{"formula": "palladium", "experiment": "volume 14.71 Å³/atom (diffraction)", "xc": "DFT-LDA", "atomic volume [A^3/atom]": 14.2}
{"formula": "PtS", "sg": "P42/mmc", "case": "at 4 GPa", "experiment": "PtS (tetragonal, B17, P42/mmc) at ambient pressure: optical gap 0.8 eV (polycrystal)", "xc": "TPSS", "calculated minimum direct energy gap [eV]": 0.693}
{"formula": "PtIn2", "sg": "Fm-3m", "xc": "PBE+SOC", "near-Fermi-level density of states (DOS, window half-width ≈ 0.2 eV) [states/eV per atom]": 0.402, "⟨v_F⟩ [10⁵ m/s]": 10.34}
{"formula": "hexagonal dilithium peroxide", "sg": "P6_3/mmc, No. 194", "case": "4.5 GPa", "experiment": "LiO (P63/mmc) at ambient pressure: volume 8.47 Å³/atom (diffraction)", "xc": "PET-MAD-S 1.6+D3(BJ) (machine-learned potential)", "atomic volume [A^3/atom]": 7.3}